| Compound | Symmetry | System | Theory | Remark | Mean atomic volume [Å³/atom] | measured |
|---|---|---|---|---|---|---|
| RhPt8 | I4/mmm | -1.5% uniaxial strain along [001] | GFN1-xTB (tight binding) | - | 17.1 | - |
| RhFe | I4_1/amd | - | optPBE-vdW | - | 13.2 | RhFe (Pm-3m): volume 13.41 Å³/atom (diffraction) |
| CaSO4 | I4_1/a | - | DFT-PBEsol | - | 11.3 | CaSO4 (Cmcm): volume 12.73 Å³/atom (diffraction) |
| ordered PbSe0.5S0.5 | P4/mmm | - | DFT-r2SCAN | - | 28.1 | - |
| FeRu4In5 | P4/mmm | - | DFT-PBEsol | - | 16.1 | - |
| LiAlSe2 | Fdd2 | - | DFT-HSE06 | - | 23.1 | - |
| UAuSb2 | P4/nmm | - | DFT (LDA) | not the ground state | 22.2 | - |
| CGeSi3 | C2/m | - | MACE-MPA-0 (machine-learned potential) | - | 16.5 | - |
| Nb | - | -1% strain applied along the [001] axis | SevenNet-l3i5 (machine-learned potential) | - | 18.3 | unstrained Nb (Im-3m): volume 17.98 Å³/atom (diffraction) |
| Ba2MnNbO6 | Fm-3m | spin-polarized, FM | DFT-r2SCAN | - | 13.3 | - |
| MnNi3Co2 | Amm2 | - | MEAM (force field) | - | 11.2 | - |
| Sn3Ge12Pb | P3m1 | +0.5% strain applied along the [11-20] axis | DFT-PBEsol | - | 26.1 | - |
| PtAlO4 | Pmmm | - | PET-OMAD-S (machine-learned potential) | - | 10.0 | - |
| Na2TlNbO4 | I-42m | -1% (110) biaxial strain | MACE-MPA-0+D3(BJ) (machine-learned potential) | - | 16.7 | - |
| AgNi2IO6 | R3 | +2% biaxial strain in the (0001) plane | PET-OMat-S (machine-learned potential) | not the ground state | 12.2 | - |
| BiSb | R3m | - | DFT-PBEsol | - | 32.2 | - |